Computed values

| crystal | symmetry | case | measured | theory | remark | result |
|---|---|---|---|---|---|---|
| monoclinic PdV₂S₂Se₄ | C2/m | Pd_S (q = 0), 27-atom cell | - | rVV10 | - | N(E) within ~0.4 eV of EF 0.383 states/eV per atom |
| orthorhombic MgPd₂As | Pnma | (001)-oriented surface, 14.0 Å film | - | DFT-HSE06 | - | calculated band gap Eg 0.00 eV |
| cubic CaRhCu₄ | F4̄3m | - | - | DFT-HSE06 | - | N(E) within ~0.4 eV of EF 0.295 states/eV per atom |
| MgTe | R-3m | sheet, 3 layers | bulk MgTe (F-43m): band gap = 3.67 eV (2 K) | HSEsol | - | calculated minimum direct band gap 3.279 eV |
| D03 Fe₃Ga | - | Al_Fe (next to 8 Fe), 1 in 24 | - | DFT-r2SCAN | doubtful | energy of substitution 0.28 eV |
| Yb5Cu2Cd | Fmmm | Ta substituting for Yb (3-fold site), 1 in 20 | - | DFT-PBEsol | - | unit-cell edge length a 10.66 Å; length of lattice vector b 10.70 Å; unit-cell edge length c 13.55 Å; average bond length at the dopant site (3 nearest neighbors) 2.624 Å; change in cell volume per atom -2.634 % |
| tetragonal Y₂Ge₂Bi | P4/mbm | V_Y (q = 0), 30-atom cell, from the pure elements | - | DFT-r2SCAN | doubtful | formation energy 2.34 eV |
| tetragonal Ba₂Zn | I4/mcm | (101)-oriented surface, 13.7 Å film | - | DFT-r2SCAN | - | surface formation energy 0.40 J/m2 |
| tetragonal Nb₁₄ZnSn | P4/mmm | Ta_Nb (site 1 of 5), 1 in 28 | - | DFT-PBEsol | - | N(E) within ~0.4 eV of EF 1.042 states/eV per atom |
| monoclinic Ga₃Al₃P₄As₂ | Pm | Se_As (next to 1 Al and 3 Ga), 1 in 4 | - | DFT-HSE06 | - | calculated width of the largest electronic gap close to EF 1.858 eV; calculated E_LUMO − E_HOMO 0.000 eV |
| KGeNO | Pca21 | (100) surface, 11.5 Å film | - | r²SCAN+rVV10 | - | E_vac − E_CBM 2.24 eV |
| TiTa2W2Mo4 | C2/m | (100) surface, 12.8 Å film | - | DFT-HSE06 | - | calculated band gap Eg 0.00 eV |